{"formula": "VO3H2", "sg": "Imm2", "xc": "r2SCAN+rVV10", "maximum local magnetic moment [Bohr magnetons]": 0.70, "saturation magnetization [T]": 0.00, "ferromagnetic stabilization energy relative to the lowest competing magnetic order [meV per magnetic atom]": -4}
{"formula": "SrLiN2", "sg": "Pnma", "xc": "r2SCAN", "remark": "the magnetic order is undecided", "maximum local magnetic moment [Bohr magnetons]": 0.24, "saturation magnetization [T]": 0.20, "Fermi-level spin polarization magnitude [%]": 50, "ferromagnetic stabilization energy relative to the lowest competing magnetic order [meV per magnetic atom]": 0.0}
{"formula": "Cr6Cu3Na4Se12", "sg": "P1", "xc": "r2SCAN+rVV10", "maximum local magnetic moment [Bohr magnetons]": 3.60, "saturation magnetization [T]": 0.46, "Fermi-level spin polarization magnitude [%]": 98, "ferromagnetic stabilization energy relative to the lowest competing magnetic order [meV per magnetic atom]": 15}
{"formula": "AlGaMn", "sg": "P4/mmm", "xc": "r2SCAN", "maximum local magnetic moment [Bohr magnetons]": 2.60, "saturation magnetization [T]": 0.00, "Fermi-level spin polarization magnitude [%]": 0.0, "ferromagnetic stabilization energy relative to the lowest competing magnetic order [meV per magnetic atom]": -31.1}
{"formula": "MnF2", "sg": "Pmn21", "xc": "r2SCAN+U", "maximum local magnetic moment [Bohr magnetons]": 4.29, "saturation magnetization [T]": 0.00, "ferromagnetic stabilization energy relative to the lowest competing magnetic order [meV per magnetic atom]": -11.6, "expt.": "MnF2 (rutile, P42/mnm): ordered moment = 5 μB (for Mn)"}
{"formula": "FrFeF3", "sg": "C2", "xc": "r2SCAN+U", "maximum local magnetic moment [Bohr magnetons]": 3.44, "saturation magnetization [T]": 0.00, "ferromagnetic stabilization energy relative to the lowest competing magnetic order [meV per magnetic atom]": -8}
{"formula": "MnCdO2", "sg": "P3m1", "xc": "r2SCAN+U", "maximum local magnetic moment [Bohr magnetons]": 4.03, "saturation magnetization [T]": 0.00, "ferromagnetic stabilization energy relative to the lowest competing magnetic order [meV per magnetic atom]": -50}
{"formula": "CrMgK2F6", "sg": "P4/mbm", "xc": "r2SCAN+U", "remark": "the magnetic order is undecided", "maximum local magnetic moment [Bohr magnetons]": 3.10, "saturation magnetization [T]": 0.34, "ferromagnetic stabilization energy relative to the lowest competing magnetic order [meV per magnetic atom]": 0.0}
{"formula": "VAlBO4", "sg": "Pnma", "xc": "r2SCAN", "maximum local magnetic moment [Bohr magnetons]": 2.06, "saturation magnetization [T]": 0.00, "ferromagnetic stabilization energy relative to the lowest competing magnetic order [meV per magnetic atom]": -325}
{"formula": "VO", "sg": "R-3m", "xc": "r2SCAN+U", "maximum local magnetic moment [Bohr magnetons]": 2.18, "saturation magnetization [T]": 0.00, "ferromagnetic stabilization energy relative to the lowest competing magnetic order [meV per magnetic atom]": -399.2}
{"formula": "Fe2CaSrO6", "sg": "Imm2", "xc": "r2SCAN+U", "maximum local magnetic moment [Bohr magnetons]": 3.48, "saturation magnetization [T]": 0.84, "Fermi-level spin polarization magnitude [%]": 100, "ferromagnetic stabilization energy relative to the lowest competing magnetic order [meV per magnetic atom]": 82}
{"formula": "Ni3NaO6", "sg": "C2/m", "xc": "r2SCAN+U", "maximum local magnetic moment [Bohr magnetons]": 2.04, "saturation magnetization [T]": 0.30}
{"formula": "Au3La3Ca4", "sg": "P63mc", "xc": "r2SCAN", "maximum local magnetic moment [Bohr magnetons]": 0.15, "saturation magnetization [T]": 0.06, "Fermi-level spin polarization magnitude [%]": 23, "ferromagnetic stabilization energy relative to the lowest competing magnetic order [meV per magnetic atom]": 20.3}
{"formula": "FeCl2", "sg": "C2221", "xc": "PBE", "maximum local magnetic moment [Bohr magnetons]": 3.48, "saturation magnetization [T]": 0.00, "ferromagnetic stabilization energy relative to the lowest competing magnetic order [meV per magnetic atom]": -5, "expt.": "FeCl2 (hexagonal, R-3m): ordered moment = 4.4 μB (for Fe, neutron diffraction); FeCl2 (phase not stated): saturation magnetisation = 0.758 T (single crystal, along c, 1.3 K, field-induced saturation of a metamagnet)"}
{"formula": "SrLaCoO4", "sg": "I4mm", "xc": "r2SCAN", "maximum local magnetic moment [Bohr magnetons]": 1.78, "saturation magnetization [T]": 0.26}
{"formula": "Y3MnTe6", "sg": "R3", "xc": "PBE", "maximum local magnetic moment [Bohr magnetons]": 3.94, "saturation magnetization [T]": 0.14, "Fermi-level spin polarization magnitude [%]": 95, "ferromagnetic stabilization energy relative to the lowest competing magnetic order [meV per magnetic atom]": 10}
{"formula": "CoRb2Cl5", "sg": "P4/mmm", "xc": "r2SCAN+U+rVV10", "maximum local magnetic moment [Bohr magnetons]": 2.11, "saturation magnetization [T]": 0.00, "ferromagnetic stabilization energy relative to the lowest competing magnetic order [meV per magnetic atom]": -46}
{"formula": "Fe4K13O17", "sg": "I-4", "xc": "r2SCAN+U", "maximum local magnetic moment [Bohr magnetons]": 2.32, "saturation magnetization [T]": 0.24, "ferromagnetic stabilization energy relative to the lowest competing magnetic order [meV per magnetic atom]": 2}
{"formula": "UCuBa2O6", "sg": "I4/mmm", "xc": "r2SCAN+U", "remark": "the magnetic order is undecided", "maximum local magnetic moment [Bohr magnetons]": 0.65, "saturation magnetization [T]": 0.08, "ferromagnetic stabilization energy relative to the lowest competing magnetic order [meV per magnetic atom]": 0.0}
{"formula": "Al2TiZr", "sg": "P4/mmm", "xc": "r2SCAN", "maximum local magnetic moment [Bohr magnetons]": 0.83, "saturation magnetization [T]": 0.00, "Fermi-level spin polarization magnitude [%]": 0.0, "ferromagnetic stabilization energy relative to the lowest competing magnetic order [meV per magnetic atom]": -45}
{"formula": "CuBr2Cl4", "sg": "P-1", "xc": "PBE", "maximum local magnetic moment [Bohr magnetons]": 0.42, "saturation magnetization [T]": 0.00, "ferromagnetic stabilization energy relative to the lowest competing magnetic order [meV per magnetic atom]": -5.8}
{"formula": "CrCl", "sg": "I-4m2", "xc": "r2SCAN", "maximum local magnetic moment [Bohr magnetons]": 3.86, "saturation magnetization [T]": 0.00, "ferromagnetic stabilization energy relative to the lowest competing magnetic order [meV per magnetic atom]": -202}
{"formula": "calcite-type VBO3", "sg": "R-3c", "xc": "r2SCAN+U+rVV10", "maximum local magnetic moment [Bohr magnetons]": 1.60, "saturation magnetization [T]": 0.52, "ferromagnetic stabilization energy relative to the lowest competing magnetic order [meV per magnetic atom]": 7, "expt.": "saturation moment per atom = 0.362 μB (single crystal, static magnetisation)"}
{"formula": "NpSi2", "sg": "I41/amd", "xc": "PBEsol", "maximum local magnetic moment [Bohr magnetons]": 3.31, "saturation magnetization [T]": 0.00, "Fermi-level spin polarization magnitude [%]": 0.0, "ferromagnetic stabilization energy relative to the lowest competing magnetic order [meV per magnetic atom]": -109}
{"formula": "MnCl2", "sg": "P42/mnm", "xc": "r2SCAN+U+rVV10", "maximum local magnetic moment [Bohr magnetons]": 4.47, "saturation magnetization [T]": 0.00, "ferromagnetic stabilization energy relative to the lowest competing magnetic order [meV per magnetic atom]": -34}
{"formula": "KOsO3", "sg": "Pm-3m", "xc": "r2SCAN", "maximum local magnetic moment [Bohr magnetons]": 0.98, "saturation magnetization [T]": 0.00, "ferromagnetic stabilization energy relative to the lowest competing magnetic order [meV per magnetic atom]": -185}
{"formula": "Au6GdSi2", "sg": "I4/mmm", "xc": "PBE", "maximum local magnetic moment [Bohr magnetons]": 6.93, "saturation magnetization [T]": 0.00, "Fermi-level spin polarization magnitude [%]": 0.0, "ferromagnetic stabilization energy relative to the lowest competing magnetic order [meV per magnetic atom]": -3}
{"formula": "MoW3O8", "sg": "P3m1", "xc": "r2SCAN", "maximum local magnetic moment [Bohr magnetons]": 1.12, "saturation magnetization [T]": 0.17, "Fermi-level spin polarization magnitude [%]": 99, "ferromagnetic stabilization energy relative to the lowest competing magnetic order [meV per magnetic atom]": 4}
{"formula": "Tl2MnCr2O6", "sg": "C2/c", "xc": "r2SCAN+rVV10", "remark": "the magnetic order is undecided", "maximum local magnetic moment [Bohr magnetons]": 2.54, "saturation magnetization [T]": 0.00, "ferromagnetic stabilization energy relative to the lowest competing magnetic order [meV per magnetic atom]": -32}
{"formula": "MnCaC", "sg": "P42/nnm", "xc": "r2SCAN", "maximum local magnetic moment [Bohr magnetons]": 2.96, "saturation magnetization [T]": 0.00, "Fermi-level spin polarization magnitude [%]": 0.0, "ferromagnetic stabilization energy relative to the lowest competing magnetic order [meV per magnetic atom]": -130}
{"formula": "WMnPb2O6", "sg": "R-3", "xc": "r2SCAN+U", "maximum local magnetic moment [Bohr magnetons]": 4.25, "saturation magnetization [T]": 0.00, "ferromagnetic stabilization energy relative to the lowest competing magnetic order [meV per magnetic atom]": -7}
{"formula": "Mn2OI2", "sg": "I4/mmm", "xc": "r2SCAN+U+rVV10", "maximum local magnetic moment [Bohr magnetons]": 4.06, "saturation magnetization [T]": 0.00, "ferromagnetic stabilization energy relative to the lowest competing magnetic order [meV per magnetic atom]": -110}